Simulation summary

compound	symmetry	case	expt.	functional	volume [Å^3/atom]
CrN2	P-6m2	-	-	HSE06	7.6
Ni2SiO4 (dinickel orthosilicate)	Fd-3m, no. 227	ε_[111] = -1%, uniaxial	unstrained Ni2SiO4 (Fd-3m): volume = 9.30 Å³/atom (293 K, diffraction)	r2SCAN	9.3